DFT results

* AlCaMgZn₂ [I4̄m2, No. 119], -0.75% (001) biaxial strain: SOGGA lowest optical phonon frequency at Γ (imaginary shown as negative) 106.9 cm-1
* AlAsGaSb [P3m1, No. 156]: DFT (PBEsol) E_form -0.22 eV atom⁻¹
* BeMgSe₃Zn [P3m1, No. 156], strained +1.2% in shear between [11̄00] and [0001]: r2SCAN meta-GGA calculated energy band gap 2.75 eV
* ordered Sn₀.₃Ge₀.₇ [R3m, No. 160]: r2SCAN+rVV10 volume 26.2 Å³/atom
* ordered Mg₀.₂Zn₀.₈O [R3̄m, No. 166]: TPSS electron effective mass 0.22 m0
* Ca4SnN4 [P-1], on the lattice of Ca4TiN4: r2SCAN50 calculated energy band gap 4.76 eV
* KLi₂P [R3m, No. 160]: PET-OMat-S+D3(BJ) (machine-learned potential) E_form -0.57 eV atom⁻¹
* Au₃Hf₂Rh [P4mm, No. 99], ε_[110] = +1%, uniaxial: TM volume 17.5 Å³/atom
* Cr₃S₆V [R3̄, No. 148]: DFT (PBEsol) (remark: not the ground state) Voigt–Reuss–Hill shear modulus 56.23 GPa, E_VRH 136.2 GPa, C11 156.3 GPa, C12 48.15 GPa, C13 44.92 GPa, C33 124.5 GPa
* AgAu₂Zn₄ [R3̄m, No. 166], at the lattice parameters of Au₂CuZn₄: DFT-LDA density of states within about 0.2 eV of the Fermi energy 0.246 states/eV per atom
* CN₂Nb₃ [Amm2, No. 38]: r2SCAN meta-GGA mass per unit volume 7.525 g/cc, mean nearest-neighbor separation 2.094 Å, cell parameter a 2.924 Å, unit-cell edge length b 9.213 Å, cell parameter along the c axis 5.222 Å, d_avg (Nb site to first-shell neighbours) 2.162 Å
* K2CaIBr3 [Cm], +2% uniaxial strain along [010]: MS0 volume 36.1 Å³/atom
* HgHCl [P1]: r2SCAN+D3(BJ) directionally averaged hole effective mass (harmonic mean) 2.151 m0, Voigt–Reuss–Hill shear modulus 4.24 GPa, E_VRH 10.81 GPa, νH 0.276, aggregate compressional wave velocity VP 1.547 km s⁻¹
* Ag₃Rb₃Sb₂ [R3̄m, No. 166]: r2SCAN meta-GGA electron effective mass 0.34 m0
* W4Rh [R-3m]: r2SCAN meta-GGA ρλ figure of merit for c-axis transport 6.971 10⁻¹⁶ Ω m²
* cubic double perovskite AlNbO₆Sr₂: PET-MAD-S 1.6 (machine-learned potential) volume 11.8 Å³/atom
* FeO₃Ti [Amm2, No. 38]: mBEEF volume 11.8 Å³/atom [expt.: FeO3Ti (R-3): volume 10.53 Å³/atom (diffraction)]
* CoMn₄PdV₆ [I4/mmm, No. 139]: PET-OMat-S (machine-learned potential) volume 12.4 Å³/atom
* Al₃Lu₂Pt [R3̄m, No. 166], at the lattice parameters of La₂PtAl₃: DFT (PBEsol) density of states within about 0.2 eV of the Fermi energy 0.611 states/eV per atom, orientationally averaged unscreened plasma frequency 4.534 eV, unscreened plasma energy in the basal plane 4.442 eV, bare c-axis plasma frequency ωp,c 4.714 eV, (ρλ)_avg over directions 12.97 10⁻¹⁶ Ω m², ρλ perpendicular to the c-axis 13.70 10⁻¹⁶ Ω m²
* AgGaIn [Ima2, No. 46]: DFT (PBEsol) calculated energy band gap 0.00 eV
* Cd₃MgSTe₃ [R3m, No. 160]: PET-OMat-S (machine-learned potential) E_form -0.58 eV atom⁻¹
* MgPRb [P4/nmm, No. 129]: r2SCAN meta-GGA directionally averaged hole effective mass (harmonic mean) 0.766 m0
* Cu₂GeP₄Sn [I4̄, No. 82]: r2SCAN meta-GGA volume 19.8 Å³/atom
* ordered Mg₀.₂₅Zn₀.₇₅Te [P3m1, No. 156]: evGW0@r2SCAN calculated energy band gap 2.67 eV [expt.: Mg0.25Zn0.75Te (alloy, F-43m): band gap 2.4 eV (UV-vis-NIR transmittance)]
* CGeSn₂ [P6₃mc, No. 186], -2.4% (101̄0) biaxial strain: DFT (PBEsol) volume 21.1 Å³/atom
* BaS2O6 [R3]: HSE06+D3(BJ) calculated energy band gap 6.90 eV
* L10 AuCu [P4/mmm, No. 123]: r2SCAN meta-GGA (remark: doubtful) ⟨vF⟩ 9.905 10⁵ m/s
* BrI₇O₂Te₂ [P1, No. 1]: DD-r2SCANH calculated energy band gap 2.34 eV
* HfLi₂O₃ [Cmmm, No. 65]: SevenNet-0+D3(BJ) (machine-learned potential) (remark: without LO-TO splitting) highest phonon wavenumber at q = 0 (without LO–TO splitting) 643 cm-1
* InPd [Pm3̄m, No. 221], +2% (111) biaxial strain, out-of-plane dimension fixed: DFT-LDA calculated energy band gap 0.00 eV [expt.: unstrained InPd (B2, Pm-3m): band gap 0 eV (a metal, no gap)]
* ZrMoN [P4/nmm], -1% uniaxial strain along [110]: HSE06 hybrid DFT calculated energy band gap 0.00 eV
* Cd₂S₃Se₃Zn₄ [P3m1, No. 156]: HSE06 hybrid DFT volume 23.3 Å³/atom